DFT results

Task: estimate the HSE06 result for FeAlH₆ [R3̄].
Answer: volume 7.3 Å³/atom

Task: estimate the MACE-MPA-0 (machine-learned potential) result for BaPt3Ag2 [P6/mmm].
Answer: volume 20.8 Å³/atom

Q: What does SG4 give for MoCu₃ [Pmmm]?
A: The volume is 12.5 Å³/atom.

Task: estimate the HISS result for TiCoGe [P63/mmc] (remark: doubtful: a missing or small moment may come from starting with too little spin, or none).
Answer: volume 12.8 Å³/atom

Q: What does r2SCAN+D3(BJ)-ATM give for dreyerite (BiVO₄)?
A: The volume is 14.2 Å³/atom.
Measurements on BiVO4 (I41/amd) find a volume of 14.63 Å³/atom (diffraction).

Q: What does HISS give for Cd₂AsBr [I4̄2d]?
A: The volume is 31.1 Å³/atom.

Q: What does r2SCAN give for CdInBiTe [R3m]?
A: The volume is 37.0 Å³/atom.

Q: What does HSE06 give for Cu2AlGa3O8 [R-3m]?
A: The volume is 10.1 Å³/atom.

Q: What does PBEsol give for Pb₃CdSe₂Te₂ [R3̄m]?
A: The volume is 29.1 Å³/atom.

Task: estimate the PBEsol result for In₂As [P6₃/mmc].
Answer: volume 23.1 Å³/atom

Task: estimate the PBEsol result for Ti2CoGe [F-43m].
Answer: volume 13.7 Å³/atom

Q: What does OFR2 give for In3AlP2Sb2 [Cm]?
A: The volume is 28.2 Å³/atom.

Q: What does PBEsol give for HfZrCo₂Zn [Imm2]?
A: The volume is 15.1 Å³/atom.

Task: estimate the PBEsol result for In₄As₃P [Cm].
Answer: volume 27.5 Å³/atom

Task: estimate the B3LYP result for CdTiWO₆ [P312].
Answer: volume 12.5 Å³/atom

Q: What does r2SCAN+D3(BJ)-ATM give for Sc2ZrGaC [P4/mmm]?
A: The volume is 17.7 Å³/atom.

Q: What does PET-OMAD-S (machine-learned potential) give for CaZr₂Ir₂ [I4/mmm] (-3% equibiaxial strain in (001))?
A: The volume is 21.2 Å³/atom.

Q: What does MS2 give for BaZn [R3̄m]?
A: The volume is 39.0 Å³/atom.

Task: estimate the HSE06 result for InGaPAs [P3m1] (+0.8% equibiaxial strain in (101̄0)).
Answer: volume 24.6 Å³/atom

Q: What does PBEsol give for InGa₂AlAs₄ [Pmm2] (+1.6% equibiaxial strain in (001))?
A: The volume is 24.4 Å³/atom.

Q: What does GFN1-xTB (tight binding) give for In4P2AsSb [P3m1]?
A: The volume is 28.6 Å³/atom.

Q: What does PBEsol give for Mg2W3O8 [P63mc] (remark: doubtful: the cells may differ in a second way, such as a distortion that only some of them made, so their differences needn't come from the stated change)?
A: The volume is 11.5 Å³/atom.

Q: What does r2SCAN give for Al₄N₂PAs [Cm]?
A: The volume is 15.5 Å³/atom.

Task: estimate the r2SCAN+D4 result for In3Ga2P4Sb [R3m].
Answer: volume 24.9 Å³/atom